{"formula": "Li2SnF6 (lithium tin fluoride)", "sg": "P321", "case": "+1% biaxial strain in the (10-10) plane", "xc": "r2SCAN+D3(BJ)-ATM", "calculated bandgap energy [eV]": 6.4}
{"formula": "Ti3VO8 (titanium vanadium oxide)", "sg": "C222", "case": "-0.75% biaxial strain in the (100) plane", "xc": "DFT (r2SCAN)", "remark": "doubtful: the cells may be in different spin or electronic states, so their differences needn't come from the stated change", "calculated bandgap energy [eV]": 0.0}
{"formula": "Hf3PtSe8 (hafnium platinum selenide)", "sg": "P1", "case": "-1% biaxial strain in the (001) plane", "xc": "rev-vdW-DF2", "calculated bandgap energy [eV]": 0.2}
{"formula": "intermetallic Rh2Cu7", "sg": "P-31m", "xc": "DFT (r2SCAN)", "calculated bandgap energy [eV]": 0.0}
{"formula": "BaF2", "sg": "P63/mmc", "case": "at 12 GPa", "xc": "hybrid DFT (HSE06)", "calculated bandgap energy [eV]": 7.8, "expt.": "BaF2 (Fm-3m) at ambient pressure: band gap 10.5 eV"}
{"formula": "intermetallic Mn2Fe9Co", "sg": "P-6m2", "case": "-4.5% uniaxial strain along [0001], other dimensions held", "xc": "DFT-PBEsol", "calculated bandgap energy [eV]": 0.0}
{"formula": "intermetallic WCo2Ni", "sg": "P4/mmm", "xc": "DFT-PBEsol", "calculated bandgap energy [eV]": 0.0}
{"formula": "C3H3N7S3", "sg": "P-1", "xc": "HISS", "calculated bandgap energy [eV]": 2.2}
{"formula": "CoPdAs (cobalt palladium arsenide)", "sg": "F-43m", "xc": "TASK", "calculated bandgap energy [eV]": 0.0}
{"formula": "Cs2NaCrF6", "sg": "Fm-3m", "xc": "hybrid DFT (HSE06)", "calculated bandgap energy [eV]": 5.7}
{"formula": "Sr2LuFeO6 (strontium lutetium iron oxide)", "sg": "Fm-3m", "xc": "DFT-PBEsol", "calculated bandgap energy [eV]": 0.2}
{"formula": "Hf6NiAs2 (hafnium nickel arsenide)", "sg": "P-62m", "case": "on the lattice of Ti6NiAs2", "xc": "hybrid DFT (HSE06)", "calculated bandgap energy [eV]": 0.0}
{"formula": "Li2CdSTe", "sg": "P3m1", "case": "+1.5% biaxial strain in the (0001) plane", "xc": "DFT (LDA)", "calculated bandgap energy [eV]": 1.4}
{"formula": "intermetallic Ta4NbW5", "sg": "P4/mmm", "xc": "vdW-DF", "calculated bandgap energy [eV]": 0.0}
{"formula": "SiC", "sg": "P-4m2", "case": "-0.5% biaxial strain in the (001) plane", "xc": "N12", "calculated bandgap energy [eV]": 0.0, "expt.": "unstrained SiC (phase not stated): band gap 2.3 eV (298 K, one of two polymorphs)"}
{"formula": "BaSrTl4Se4 (barium strontium thallium selenide)", "sg": "P2/m", "case": "on the lattice of BaSrTl4S4", "xc": "revM06", "calculated bandgap energy [eV]": 2.8}